Calculated properties

crystal  space group  case  lab value  functional  remark  electron band mass [mₑ]
HfSnO4  No. 115  -  -  vdW-DF-C09  -  0.28
CdZnAl4O8  F-43m  at 20 GPa  -  GGA-PBEsol  -  0.36
SnSi3O8  No. 156  -  -  LDA  -  0.77
W4Se3Te5  Pm  -  -  rev-vdW-DF2  doubtful  0.45
cubic perovskite SrTiO3  -  -  electron mass 1.8 mₑ (roughly, a density-of-states mass, at light doping, below 9 K, from the electronic specific heat, on Nb-doped single crystals)  PBE+U  -  0.66
ScNbO4  No. 65  -  -  GGA-PBEsol  -  0.82
BaSb2Te4  -  sheet  -  LDA  -  0.11
In4GaAl2P7  No. 160  uniaxially strained by +3% along [11-20]  -  GGA-PBE  -  0.10
BiPF10  No. 2  (010)-plane biaxial strain: +3%  -  LDA  -  1.81
RbKAl2Cl8  No. 65  -  -  GGA-PBEsol  -  0.48
CsPbCl2Br perovskite  No. 123  uniaxially strained by -1% along [100]  -  revPBE  -  0.22
SrIn2P2  No. 194  uniaxially strained by +1.5% along [0001]  -  GGA-PBEsol  -  0.06
AlBN2  No. 115  (100)-plane biaxial strain: +1%  -  PBEsol+D3  -  0.42
KScZr2O6  Amm2  -  -  PW91  -  1.52
ZrTi3O8  C222  +3% uniaxial strain along [001], other dimensions held  -  LDA  -  0.62
W3MoSe8  No. 44  uniaxially strained by +1.5% along [001]  -  rVV10  doubtful  0.61
Cd2ZnS3  No. 5  (001)-plane biaxial strain: +1%  -  GGA-PBE  -  0.14
zinc-blende SiGe  F-43m  +0.75% biaxial strain in the (001) plane  -  GFN1-xTB (tight binding)  doubtful: the gap is so narrow that the bands may be inverted  0.32
Y3Sc2InN6  No. 8  shear strain of +1.5% between the [100] and [010] directions  -  RPBE  doubtful  0.34
La3Al3N2O6  No. 8  -  -  r2SCAN+D3(BJ)  -  0.50
LaYAl2O6  P-3m1  -  -  optB88-vdW  -  0.41
Sn3PtS7Se  R3m  -  -  PW91  doubtful  0.52
Ba4PdO6  No. 167  -  -  r²SCAN  doubtful  2.40
GeBr4  No. 14  P = 2 GPa  -  revTPSS  doubtful  0.75